| formula | space group | case | theory | remark | result | experiment |
|---|---|---|---|---|---|---|
| vacancy-ordered double perovskite Cs2TeBr6 | - | - | B3LYP | - | V/N 43 A^3/atom | volume 35.85 Å³/atom (diffraction) |
| MgAl2O4 spinel | Fd-3m | - | vdW-DF3-opt2 | - | bulk modulus B_0 188 GPa | bulk modulus 195 GPa (cubic, polycrystal, 293 K) |
| layered CoLiO2 | R-3m | - | PBE+U | the highest polar mode's | ν_TO(Γ) 580 cm-1 | - |
| perovskite MgKF3 | Pm-3m | - | rev-vdW-DF2 | - | isotropic shear modulus 47.2 GPa; isotropic modulus of elasticity E 116 GPa; Poisson's ratio of a randomly oriented polycrystal 0.228; elastic constant C11 135 GPa; elastic constant C12 39.1 GPa; elastic constant C13 39.1 GPa | shear modulus 47 GPa (cubic perovskite), Poisson's ratio 0.234 (perovskite, single crystal, 298 K, Hill average of single-crystal constants, ultrasonic pulse), C11 138 GPa, C12 44.1 GPa (298 K, ultrasonic pulse superposition) |
| ZnEr2BaO5 | Pnma | - | HSEsol | 4f levels left out | computed minimum direct band gap 4.67 eV | - |
| CuSm2BaO5 | Pnma | - | r2SCAN0 | 4f levels left out | computed minimum direct band gap 5.20 eV | - |
| CuSiO3·H2O | R-3 | - | r2SCAN+rVV10 | in its own antiferromagnetic order | magnetization M 0.0 μ_B/atom | - |
| tetragonal CeC2 | I4/mmm | - | GGA-PBEsol | - | Ce spin magnetic moment m_s 0.00 μ_B | ordered moment 1.74 μB (tetragonal, for Ce, 4.2 K) |
| V2CaO6 | C2/m | - | PBE+D3 | - | E_form -2.6 eV/atom | formation enthalpy -2329.3 kJ/mol, or -2.6824 eV/atom (single crystal, 298 K) |
| Fe2SrAs2 | I4/mmm | - | rev-vdW-DF2 | the same as without the splitting, since it is a metal in rev-vdW-DF2 | maximum Gamma-point phonon wavenumber with the LO-TO correction 292 cm-1 | - |
| tetragonal YPO4 | - | - | r2SCANh | without LO-TO splitting | maximum zone-center phonon frequency (no LO-TO splitting) 1074 cm-1 | highest zone-centre phonon 1056 cm⁻¹ (295 K, micro-Raman) |
| La2O2Te | I4/mmm | r2SCAN-optimized structure | G0W0 from HSE06 | - | computed energy gap 3.4 eV | - |
| Al2Fe3Si4 | Cmcm | - | AM05 | - | computed energy gap 0.0 eV | - |
| Pd3Li2B | P4332 | - | RPBE | - | E_form -0.5 eV/atom | - |
| SnNb2C MAX phase | P63/mmc | - | vdW-DF2 | - | isotropic shear modulus 57.4 GPa; isotropic modulus of elasticity E 149 GPa; Poisson's ratio of a randomly oriented polycrystal 0.295; elastic constant C11 178 GPa; elastic constant C12 60.2 GPa; elastic constant C13 109 GPa | Young's modulus 216 GPa |
| VMg2BiO6 | Pnma | - | HSE06+D3 | - | ε_∞ 3.64 | - |